Simulation summary

Q: What does OFR2 give for trigonal ZrMoSe3Te in P3m1, No. 156 (+1% biaxial (0001) strain at constant perpendicular cell length)?
A: The average DOS within approximately ±0.2 eV of the Fermi level is 0.338 states/eV per atom.

Q: What does r²SCAN give for triclinic GaAl4P4N in P1, No. 1?
A: The ρ_calc is 2.910 g/cc, the avg. NN distance r_NN is 2.149 Å, the a is 5.249 Å, the lattice parameter b is 6.417 Å, the unit-cell edge length c is 6.417 Å and the average nearest-neighbor distance around P (CN = 4) is 2.361 Å.

Q: What does GGA-PBEsol give for Mg2HfZrRh4 in P4/mmm?
A: The computed VBM–CBM gap is 0.00 eV.

Task: estimate the rev-vdW-DF2 result for monoclinic CdHgZnTe3 in Cm, No. 8 (remark: doubtful: the gap is so narrow that the bands may be crossed or inverted).
Answer: computed VBM–CBM gap 0.14 eV

Task: estimate the r²SCAN result for tetragonal Ca2AgSn in P4/mmm, No. 123.
Answer: enthalpy of formation -0.51 eV atom⁻¹

Q: What does rVV10 give for CuSiO3 in Pmma (-1% biaxial strain in the (001) plane) (remark: not the ground state)?
A: The largest local magnetic moment (spin contribution) is 0.664 μ_B, the ΔE vs. the undeformed cell is 1.245 meV per atom and the ⟨σ_∥⟩ (tension positive) is -1.704 GPa.

When unstrained Li2O (antifluorite, Fm-3m) is measured, the highest zone-centre phonon is 520 cm⁻¹ (powder, Raman spectroscopy).
Task: estimate the PET-OMAD-S (machine-learned potential) result for cubic Li2O (lithia) in Fm-3m, No. 225 (+4.5% axial strain along [001] at fixed cross-section) (remark: without LO-TO splitting).
Answer: ω_max(Γ) 534 cm-1

Task: estimate the mTASK result for tetragonal MgCdSi2As4 in I-4, No. 82 (+2.4% axial strain along [110] at fixed cross-section).
Answer: computed VBM–CBM gap 2.27 eV